Simulation summary

At the DFT-PBEsol level, Cu1 F1 S1 Sr1 (P4/nmm, #129) shows a calculated smallest direct gap of 1.625 eV. Measurements on Cu1 F1 S1 Sr1 (P4/nmm) find a band gap of 3.1 eV.
According to DFT (LDA), a neutral Mg vacancy (site 2 of 5) in Mg15Sb (P-6m2) (48-atom cell, Sb-rich) (remark: doubtful: it includes the strain energy of another functional's geometry) has a defect formation energy of 1.0 eV.